Simulation summary

r²SCAN run on SnAsTe3 (space group R3m) finished: enthalpy of formation = -0.07 eV/atom
r2SCAN (on a learned potential's structures, which DFT didn't relax again where its forces were small, with any size correction from that potential's own relaxations) run on cristobalite silica (space group P41212) (remark: here with no correction for the supercell's size) finished: migration energy Em of Cu_i along the easiest route = 0.139 eV
r²SCAN run on F48Ga7MnTa8 (space group P1) finished: modulus of rigidity (G) = 6 GPa, modulus of elasticity = 14 GPa
HSEsol run on In4S2Se3 (space group C2/m) finished: computed band-gap energy = 0.00 eV
r²SCAN run on CoSe4Ti2 (space group C2/m) finished: modulus of rigidity (G) = 48 GPa, modulus of elasticity = 117 GPa
r²SCAN run on (10-11)-oriented Ba3NSn surface (space group P63/mmc) finished: surface energy σ = 0.46 J/m²
r²SCAN run on (100)-oriented OSc3Zr surface (space group Cm) finished: r2SCAN molecular adsorption energy of NH3 = -1.05 eV
r²SCAN run on LaN3Ta (space group P21/c) finished: net magnetic moment μ = 0.00 μB/atom
r²SCAN run on Hf8Ti2FeSb5 (space group I422) finished: enthalpy of formation = -0.54 eV/atom
r²SCAN run on (103)-oriented AsCeO surface (space group I4/mmm) (remark: perhaps lowered by a distortion) finished: surface energy σ = 0.72 J/m²
r²SCAN run on Sr4PI5 (space group C2/m), (401) surface (remark: may be polar) finished: surface energy σ = 0.21 J/m²
r²SCAN run on Cu6MgO8 (space group Fm-3m) finished: cell volume per atom = 12.2 Å³/atom
r²SCAN run on B4Ba4CaO28PdSi8 (space group Fmm2) finished: net magnetic moment μ = 0.00 μB/atom
r²SCAN run on ordered Sc0.5In0.5N (space group Pmc21) finished: bulk modulus B = 142 GPa
r2SCAN+rVV10 run on (10-13)-oriented As4GeTe7 surface (space group P-3m1) finished: surface energy σ = 0.37 J/m²
r²SCAN run on CsCuSe4 (space group P212121) finished: net magnetic moment μ = 0.00 μB/atom
the study of adsorption in BEEF-vdW (on RPBE's structures) run on (001)-oriented Ni2Ti5Zn4 surface (space group I4/mmm), slab: large finished: BEEF-vdW ensemble spread in ΔE_ads(CO) = 0.11 eV
RPBE run on (112)-oriented BaRu4Sn6 surface (space group I-42m) finished: H adsorption energy (RPBE) = -0.74 eV
r2SCAN, against HSE06's band edges run on scheelite-type scandium vanadate, Ti interstitial defect finished: deepest defect energy level (above the VBM or below the CBM, whichever is closer) = 1.69 eV
the study of doping limits (r2SCAN, against HSE06's band edges) run on C4Na2O8Pb (space group C2/c) finished: n-type doping limit (E_CBM − EF) = 1.49 eV
r²SCAN run on (11-20)-oriented InLi5Sn surface (space group R3m) finished: surface energy σ = 0.65 J/m²
the study of a defect (r2SCAN+rVV10, against HSE06's band edges) run on bismuth telluride (space group C2/m), S interstitial defect finished: ΔHf of the defect at EF = E_VBM + Eg/2 in its most favorable growth limit = 1.21 eV, ΔEf of the interstitial (EF at mid-gap, μ of the pure element) = 0.53 eV
derived from HSE06, and from the study of self-trapping (r2SCAN+rVV10, with the carrier's self-interaction removed), with any spin-orbit correction run on gamma-In2Se3 (space group P61) finished: computed band gap (including any spin-orbit correction) minus the self-trapped hole level depth = 1.35 eV
HSE06 run on Ca2V3O8 (space group C2/m) finished: computed direct band gap = 2.66 eV
HSE06 run on B-type yttrium oxide finished: cell volume per atom = 13.7 Å³/atom; vs lab value: Y2O3 (Ia-3): volume = 14.91 Å³/atom (diffraction)
r2SCAN+rVV10 run on Bi2PtSr3 (space group Pnma) finished: enthalpy of formation = -1.02 eV/atom
HSE06 run on Na4HgSe3 (space group Cc) finished: computed band-gap energy = 2.13 eV
optB86b-vdW run on ordered Hg0.2Cd0.8S (space group R3m) finished: net magnetic moment μ = 0.00 μB/atom
r2SCAN+rVV10 run on CaEuN2 (space group C2/m) finished: density = 5.55 g/cc, energy above the lowest-energy combination of other phases = 30 meV/atom, cohesive energy (E_coh) = 4.57 eV/atom, Fermi-level density of states = 0.57 per eV per atom
DD-RSH-CAM run on CdF6Sn (space group R-3) finished: computed Eg (DD-RSH-CAM) = 10.22 eV
r2SCAN+rVV10 run on Cu2GeSe2Te2Zn (space group C2) finished: computed band-gap energy = 0.11 eV
r²SCAN run on (10-10)-oriented Mn2RhTi3 surface (space group P-3m1) finished: surface energy σ = 2.23 J/m²